First-principles data

r2SCAN predicts that silver monochloride in #160 has a calculated energy gap of 1.6 eV. As measured, AgCl (Fm-3m) has a band gap of 3.25 eV.

r2SCAN gives HfZr2CrC4 in #1 (ordered P1 structure) a magnetic moment per atom of 0.3 μB per atom.

vdW-DF3-opt2 predicts that PtBiSn6 in #148 has a DOS within ~0.2 eV of EF of 0.491 states/eV per atom.

LDA predicts that AsSeBr in #156 has a directionally averaged hole effective mass (harmonic mean) of 0.670 m0 and a 50th-percentile optical transition energy of 3.176 eV.

HSE06+D3(BJ) gives C6H9FO4 in P212121 (at 6 GPa) a calculated energy gap of 5.9 eV.

PBEsol predicts that Ga2Al3BAs6 in #8 (+2.4% (010) biaxial strain, out-of-plane dimension fixed) has a conduction-band effective mass of 0.11 m0.

HSE06+D3 gives Ga5Al3TeSe7 in #156 (under biaxial strain of -0.75% in the (0001) plane) a V/N of 26 A^3/atom.

PBEsol gives Fe3Co2Ni7 in C2 (+1% biaxial strain in the (001) plane) a DOS within ~0.4 eV of EF of 0.850 states/eV per atom, a spin polarisation near the Fermi level of -50.45 %, a maximum site-projected spin moment of 2.772 μB, a ΔE vs. the undeformed cell of 3.099 meV per atom and a mean biaxial stress (tension positive) of 4.447 GPa.

LDA gives SrPdIrAl5 in #44 (remark: doubtful: it includes the strain energy of another functional's geometry) a heat of formation of -0.7 eV/atom.

PBEsol gives K2PbBr6 in I4/m a single-crystal elastic constant C33 of 22.23 GPa, a single-crystal elastic constant C44 of 4.62 GPa, a 50th-percentile optical transition energy of 3.918 eV, a Poisson's ratio (Voigt–Reuss–Hill average) of 0.350, a polycrystalline longitudinal elastic wave velocity vl of 2.127 km s⁻¹ and a transverse sound velocity vt of the polycrystalline aggregate of 1.021 km s⁻¹.

rev-vdW-DF2 predicts that NbP6O12 in #148 (under biaxial strain of +2.4% in the (0001) plane) has a DOS within ~0.4 eV of EF of 0.286 states/eV per atom, a ΔE vs. the undeformed cell of 1.083 meV per atom and a mean biaxial stress (tension positive) of 0.779 GPa.

r2SCAN gives Ni4BiSn2Sb in #139 a heat of formation of 0.2 eV/atom.

r2SCAN+rVV10 gives V4ZnC2As in #187 a DOS within ~0.2 eV of EF of 0.518 states/eV per atom.

r2SCAN+rVV10 predicts that Hf2TiSe3Te3 in #156 has a V/N of 27 A^3/atom.

r2SCAN gives Zr3Ni4 in I4/mmm a heat of formation of -0.3 eV/atom.

PET-OMAD-S (machine-learned potential) predicts that PbHgSSe in #10 has a V/N of 24 A^3/atom.

PBEsol gives γ-manganous sulfide in #186 (parallel spin configuration) a magnetic moment per atom of 2.4 μB per atom.

MACE-MPA-0 (machine-learned potential) predicts that BaCa2CuSnSiO8 in P3 has a lowest zone-center optical phonon frequency (negative if imaginary) of -64.73 cm⁻¹.

HSE06 gives rock-salt GaTe in Fm-3m (at 6 GPa) a V/N of 23 A^3/atom. As measured, GaTe (C2/m) at ambient pressure has a volume of 29.94 Å³/atom (diffraction).

r2SCAN+D3(BJ) predicts that C6H8N8O8 in #12 has a conduction-band effective mass of 1.51 m0.

WC predicts that Nb2Mn in P-3m1 has a DOS within ~0.2 eV of EF of 0.758 states/eV per atom.

revTPSS gives Mg2Pb3Se3S2 in #44 (uniaxial strain ε = -1.5% along [100]) a calculated energy gap of 0.6 eV.

PET-MAD-S 1.6 (machine-learned potential) predicts that Sr2TaO4 in #139 (uniaxial strain ε = -1.5% along [100]) has a V/N of 14 A^3/atom.

r2SCAN0 predicts that Ga4AlAs3Sb2 in #44 has a calculated energy gap of 1.8 eV.